First-principles data

With revPBE, we obtain for Fe3Al2Si4 [Cmcm] a formation energy of -0.39 eV/atom. With revTPSS, we obtain for monoclinic Ag7PbP3S12 [#14] (remark: it relaxed far from the starting structure) a formation energy of -0.16 eV/atom. In the lab, Co2TiSi (Fm-3m) shows a formation enthalpy of -245 kJ/mol, or -0.636 eV per atom (give or take 0.018, at 298 K, by direct synthesis calorimetry). Calculations on Co2TiSi [Fm-3m] with HSE06+D3 yield a formation energy of -0.82 eV/atom. Calculations on monoclinic Na2CdSnS4 [#5] with LAK yield a formation energy of -1.00 eV/atom. When LiCoO2 (R-3m) is measured, the formation enthalpy is -679.6 kJ/mol (powder, 300 K). Calculations on layered lithium cobaltate [#166] with RPBE yield a formation energy of -1.33 eV/atom. Calculations on B2 TiOs with SCAN yield a formation energy of -0.89 eV/atom. In the lab, Cr3B4 (Immm) shows a formation enthalpy of -281.2 kJ/mol (orthorhombic, 298 K). Calculations on orthorhombic Cr3B4 [#71] with PET-OMATPES (a learned potential that was trained on r2SCAN), at its own relaxed structure and not DFT's yield a formation energy of -0.48 eV/atom. In the lab, PbBr2 (Pnma) shows a formation enthalpy of -66.3 kcal/mol (298 K). Calculations on cotunnite-type lead dibromide [#62] with r2SCAN yield a formation energy of -1.06 eV/atom. When NH6AsO4 (I-42d) is measured, the formation enthalpy is -251.47 kcal/mol (298 K). Calculations on tetragonal ADA (ADA) with LAK yield a formation energy of -0.95 eV/atom. Calculations on corundum-type Co4Nb2O9 with PBE+D3 (remark: D3 may have made this false) yield a formation energy of -1.57 eV/atom. Calculations on L10 platinum manganese with MS2 yield a formation energy of -0.64 eV/atom. Measurements on BaF2 (Fm-3m) find a formation enthalpy of -1207.1 kJ/mol (298 K). With PBE0, we obtain for cubic barium difluoride a formation energy of -4.07 eV/atom. Measurements on ZrSi (Pnma) find a formation enthalpy of -37 kcal/mol (FeB type, 298 K). With rev-vdW-DF2, we obtain for alpha-zirconium monosilicide a formation energy of -0.95 eV/atom. When ScB2 (P6/mmm) is measured, the formation enthalpy is -307 kJ/mol (298 K, solute-solvent drop calorimetry). With r2SCAN+rVV10, we obtain for AlB2-type scandium diboride a formation energy of -0.92 eV/atom. In experiments on LaSe (Fm-3m), the formation enthalpy is -405 kJ/mol (cubic, 298 K). Calculations on rock-salt LaSe [Fm-3m] with HSEsol yield a formation energy of -2.25 eV/atom. Calculations on tetragonal FeSb2O4 [#135] with PBE+U yield a formation energy of -1.59 eV/atom. As measured, CdSiAs2 (I-42d) has a formation enthalpy of -74.5 kJ/mol. With revTPSS, we obtain for chalcopyrite CdSiAs2 [I-42d] a formation energy of -0.09 eV/atom. With PBE, we obtain for Ga4SnS7 [Pc] a formation energy of -0.65 eV/atom. Calculations on zircon-type ScPO4 [I41/amd] with r2SCAN0 yield a formation energy of -3.26 eV/atom. As measured, MnS (F-43m) has a formation enthalpy of -47.6 kcal/mol, or -1.03 eV/atom (β, sphalerite, 298 K). Calculations on beta-manganese monosulfide [#216] with BEEF-vdW yield a formation energy of -0.82 eV/atom. As measured, FeGa3 (P42/mnm) has a formation enthalpy of -99.2 kJ/mol, or -0.257 eV/atom (powder, 298 K, direct synthesis calorimetry). With PBE, we obtain for FeGa3 [P42/mnm] a formation energy of -0.23 eV/atom. With HSE06, we obtain for hexagonal VCo3 [#194] a formation energy of -0.03 eV/atom. Calculations on Fe7C3 [Pnma] with LAK yield a formation energy of 0.38 eV/atom. Calculations on orthorhombic CsPbBr3 [Pnma] with r2SCAN yield a formation energy of -1.50 eV/atom.